Simulation summary

Crystal & Symmetry & Case & Theory & Remark & Result & measured \\
\hline
PbBi$_{16}$O$_{19}$(SO$_{3}$)$_{7}$ & P1, #1 & - & DFT-HSE06 & - & formation energy -1.13 eV/atom & - \\
La$_{2}$Ni$_{2}$Zn & Immm, #71 & - & r2SCAN+rVV10 & - & formation energy -0.31 eV/atom & - \\
Ni2BiS & Pmma & (001) surface & learned potential, on a structure that it relaxed and DFT didn't & - & adsorption energy of CO by a learned potential, on a structure that it relaxed and DFT didn't -0.13 eV & - \\
BaIn$_{2}$Te$_{4}$ & Cccm, #66 & - & HSE06+D3 & - & calculated least direct gap 1.84 eV; calculated band gap with spin-orbit coupling 1.31 eV; density 5.89 g/cm³; energy above competing phases -52 meV/atom & - \\
ScAs & P63/mmc & no spin & DFT-r2SCAN & - & density 4.71 g/cm³; cohesive energy 4.96 eV/atom; states at Fermi level 0.117 per eV per atom & ScAs (Fm-3m): cohesive energy 227 kcal/mol (six-coordinate structure) \\
LaTh$_{31}$ & Pm-3m, #221 & - & DFT-r2SCAN & - & formation energy 0.01 eV/atom & - \\
ZnSc2O4 & Fd-3m & - & DFT (LDA) & - & magnetic moment 0.00 μB/atom & - \\
Zr$_{5}$NiSb$_{9}$(001) surface & P4/n, #85 & NM calculation & DFT-r2SCAN & - & surface energy 0.75 J/m2 & - \\
Ti$_{7}$NbN$_{8}$ & Fm-3m, #225 & - & r2SCAN+rVV10 & - & bulk modulus 306 GPa & - \\
HgGa4P4Se & R3m & Zn on Ga's site & a hydrogen-like model (on r2SCAN's band mass) & a hydrogen-like estimate & defect's deepest level, from the nearer band edge 0.05 eV; defect's acceptor level, above the valence-band top 0.05 eV & - \\
Bi$_{3}$Nb$_{12}$SbO$_{36}$ & Cm, #8 & start: r²SCAN & GW (G₀W₀@r2SCAN) & - & calculated band gap 3.61 eV & - \\
luzonite-type Ga$_{0.75}$Al$_{0.25}$As & - & - & DFT-r2SCAN & - & shear modulus 47 GPa; Young's modulus 116 GPa & - \\
InSbSe & R-3m & (10-14) surface & r2SCAN+rVV10 & perhaps lowered by a distortion & surface energy 0.06 J/m2 & - \\
Sc$_{4}$As$_{3}$S & Cmmm, #65 & - & DFT-r2SCAN & - & density 4.57 g/cm³; energy above competing phases 3 meV/atom; cohesive energy 5.20 eV/atom; states at Fermi level 0.23 per eV per atom & - \\
MnAlSiO5 & Pnnm & gap: HSE06, wavelength: 589, thickness: 500 & r2SCAN+U with independent particles and HSE06's gap & - & spread of the onset of absorption between polarisations 0.06 eV; absorption coefficient at 589 nm 0.00 per μm; limiting solar efficiency of a film 500 nm thick 0.0 %; electronic permittivity by independent particles 3.03; Abbe number 30.7 & - \\
Pt$_{31}$WS$_{32}$ & Imm2, #44 & - & DFT-r2SCAN & - & magnetic moment 0.00 μB/atom & - \\
NaLiBeF4 & Pnma & - & DFT-r2SCAN & - & magnetic moment 0.00 μB/atom & - \\
AlB2-type LuB$_{2}$ & - & - & DFT-r2SCAN & - & calculated band gap 0.00 eV & - \\
Sc$_{6}$Cu$_{2}$Al & Immm, #71 & - & r2SCAN+rVV10 & - & bulk modulus 75 GPa & - \\
Nb3Te & Pm-3n & - & r2SCAN+rVV10 & - & bulk modulus 181 GPa & - \\
Ba$_{3}$In$_{4}$Bi$_{4}$(001) surface & Immm, #71 & - & r2SCAN+rVV10 & - & work function 3.46 eV & - \\
Ho3Ni6Si2 & Im-3m & - & DFT-r2SCAN & - & formation energy -0.68 eV/atom & - \\
Cr$_{8}$HfTi$_{7}$F$_{48}$ & I4/mmm, #139 & - & r2SCAN+U & - & calculated band gap 0.40 eV & - \\
RbZn$_{4}$As$_{3}$ & P4/mmm, #123 & - & DFT-r2SCAN & - & calculated band gap 0.30 eV & band gap 0.58 eV (polycrystal, Arrhenius fit of intrinsic resistivity above 595 K) \\
Li$_{2}$NiSn$_{2}$ & I4$_{1}$/amd, #141 & - & DFT-r2SCAN & - & volume 18.0 Å³/atom & - \\
Y2Cu2Ge3 & Cmcm & - & DFT-r2SCAN & - & shear modulus 68 GPa; Young's modulus 167 GPa & - \\
Ir$_{2}$SnSb(20-21) surface & P-6m2, #187 & - & r2SCAN+rVV10 & - & surface energy 1.74 J/m2 & - \\
Sr$_{3}$PbCl$_{8}$(102) surface & I4/mmm, #139 & - & DFT-r2SCAN & - & surface energy 0.30 J/m2 & - \\
Sr$_{24}$Hf$_{5}$ZrO$_{36}$ & P-3, #147 & - & DFT-HSE06 & - & calculated band gap 5.32 eV & - \\
CdI2-type HfS$_{2}$(0001) surface & - & - & r2SCAN+rVV10 & - & surface energy 0.16 J/m2 & - \\
Li2Ga2TeSe3 & C2 & - & DFT-r2SCAN & - & volume 24.9 Å³/atom & - \\
orthorhombic Ba$_{2}$In$_{2}$O$_{5}$ & - & - & DFT-r2SCAN & - & density 6.33 g/cm³; energy above competing phases 2 meV/atom; cohesive energy 4.87 eV/atom & - \\